First-principles data

LDA predicts that K2AuP (Cmcm) has a cell volume per atom of 25.7 Å3/atom. When K2AuP (Cmcm) is measured, the volume is 27.90 Å³/atom (diffraction).

optPBE-vdW gives silver (Ag) (R-3m) a cell volume per atom of 18.1 Å3/atom. Experiment gives Ag (Fm-3m) a volume of 16.87 Å³/atom (diffraction).

WC predicts that ScRhTe (F-43m) has a cell volume per atom of 20.3 Å3/atom.

GGA-PBEsol predicts that B2 PtAl (Pm-3m) has a cell volume per atom of 14.3 Å3/atom.

GGA-PBEsol gives NiAs-type BaO (P63/mmc) a cell volume per atom of 19.9 Å3/atom.

HSE12s predicts that ScRhCoCd (Imm2) (remark: doubtful) has a cell volume per atom of 16.7 Å3/atom.

GGA-PBEsol gives Sr3MgCo2O6 (C2) (remark: not the ground state) a cell volume per atom of 14.7 Å3/atom.

r²SCAN predicts that Ti3Fe2Zn (P4/mmm) (at 5 gigapascals) has a cell volume per atom of 13.1 Å3/atom.

MACE-MPA-0 (machine-learned potential) gives NbFe2In (Fm-3m) (-1% biaxial strain parallel to (110)) a cell volume per atom of 14.7 Å3/atom.

HISS+SOC predicts that Ti6CSb (R-3) has a cell volume per atom of 15.8 Å3/atom.

HSE12s gives HfZr2C2 (C2/m) a cell volume per atom of 15.3 Å3/atom.

MACE-MPA-0 (machine-learned potential) predicts that ScPdSn (F-43m) has a cell volume per atom of 22.3 Å3/atom.

SevenNet-l3i5 (machine-learned potential) predicts that VNbCN (R-3m) has a cell volume per atom of 10.0 Å3/atom.

r²SCAN predicts that Ca3P2O8 (C2/m) has a cell volume per atom of 11.4 Å3/atom. In experiments on Ca3P2O8 (R-3m), the volume is 11.42 Å³/atom (diffraction).

HSE gives HfWO5 (Amm2) a cell volume per atom of 14.1 Å3/atom.

rev-vdW-DF2 gives NiAlGe (F-43m) (+1.6% uniaxial strain along [110]) a cell volume per atom of 15.2 Å3/atom.

PET-OMAD-S (machine-learned potential) predicts that HgPbS2 (P-4m2) (at 0.5 GPa) has a cell volume per atom of 29.4 Å3/atom.

SevenNet-l3i5 (machine-learned potential) predicts that Mn5SSe3Te (R3m) (remark: not the ground state) has a cell volume per atom of 26.4 Å3/atom.

PET-OMAD-S (machine-learned potential) gives trititanium aluminide (Ti3Al) (Pmmn) a cell volume per atom of 16.2 Å3/atom. In the lab, Ti3Al (P63/mmc) shows a volume of 16.72 Å³/atom (300 K, diffraction).

LDA gives PbZn3Se2STe (Cm) a cell volume per atom of 24.4 Å3/atom.

TM gives Sc6Al2CO (Fm-3m) a cell volume per atom of 17.4 Å3/atom.

GGA-PBEsol gives Be2SnSiP4 (I-4) a cell volume per atom of 17.9 Å3/atom.

SevenNet-l3i5 (machine-learned potential) gives Rb2RuBr6 (Fm-3m) a cell volume per atom of 34.2 Å3/atom.

GGA-PBEsol gives RbAsCl3F (P1) a cell volume per atom of 30.0 Å3/atom.

r²SCAN predicts that Ti2FeIr2PdAl2 (P-4m2) has a cell volume per atom of 14.0 Å3/atom.

HSE predicts that ordered Sn0.4Si0.2Ge0.4 (R3m) has a cell volume per atom of 26.9 Å3/atom.

r²SCAN predicts that AlCoRuNi (Pmmm) (remark: doubtful) has a cell volume per atom of 12.3 Å3/atom.

optB86b-vdW predicts that Mg5TiSn2 (C222) has a cell volume per atom of 21.2 Å3/atom.

SevenNet-l3i5 (machine-learned potential) gives ZrRhAg2 (I4/mmm) a cell volume per atom of 17.8 Å3/atom.

GGA-PBEsol gives ZrSe (Cmcm) a cell volume per atom of 19.3 Å3/atom.

GGA-PBEsol predicts that LaCoPoO6 (P312) (+3% biaxial strain parallel to (0001)) has a cell volume per atom of 13.8 Å3/atom.

rev-vdW-DF2 predicts that CoGa2 (P4/mmm) (+2% biaxial strain in the (110) plane) has a cell volume per atom of 15.1 Å3/atom.